| Compound | Symmetry | Theory | Remark | Enthalpy of formation [eV/atom] | lab value |
|---|---|---|---|---|---|
| orthorhombic gallium tantalate | Imm2, No. 44 | HSE06 | - | -2.47 | - |
| tetragonal ordered In₀.₅Al₀.₅Te | I4/mcm, No. 140 | optB86b-vdW | doubtful: it includes the strain energy of another functional's geometry | -0.39 | - |
| trigonal ordered In₀.₅Sc₀.₅N | P3̄m1, No. 164 | r2SCAN+rVV10 | - | -1.10 | - |
| monoclinic vanadium(III) chloride | C2/m, No. 12 | rVV10 | - | -1.46 | VCl3 (R-3): formation enthalpy = -580.8 kJ/mol (298 K, standard value quoted from the CRC Handbook) |
| C5H13Cl3N2Mn | P21 | rVV10 | - | -0.41 | - |
| orthorhombic As3 Cs1 Hg2 Mg2 | Pmmm, No. 47 | WC | doubtful: it includes the strain energy of another functional's geometry | -0.39 | - |
| Ti3V2Mn3 | Immm | PBEsol | - | -0.26 | - |
| BaMgAsF | P4/nmm | MS0 | - | -2.18 | - |